crystal  symmetry  case  theory  remark  result  experiment
HZO  #18  -  DFT (PBEsol)  -  heat of formation -3.58 eV/atom  -
Bi1 Cs1 F4  #166  -  DFT-LDA  -  cell volume per atom 18.6 Å3/atom  -
Al1 Ga1 P2  #160  -  r2SCAN meta-GGA  -  lowest optical-branch frequency at the BZ center (negative for an imaginary mode) 99.43 cm^-1  -
hcp copper  #194  +1.6% (0001) biaxial strain, out-of-plane dimension fixed  SevenNet-0 (machine-learned potential)  without LO-TO splitting  top zone-centre optical mode 227 cm^-1  -
O4 Si1 Sn1  #65  biaxially strained by +1% in the (010) plane  DFT (PBEsol)  -  calculated smallest direct gap 1.548 eV  -
Nb1 O6 Sr2 Ti1  #123  -  DFT-LDA  -  heat of formation -3.46 eV/atom  -
Al3 Rh1  #123  -  DFT (PBE)  doubtful  average band velocity magnitude at EF 7.208 10⁵ m/s  -
CsCl-type rubidium iodide  -  -  DFT (PBE)  without LO-TO splitting  top zone-centre optical mode 55 cm^-1  RbI (Fm-3m): highest zone-centre phonon 76 cm⁻¹ (film, far-infrared transmission)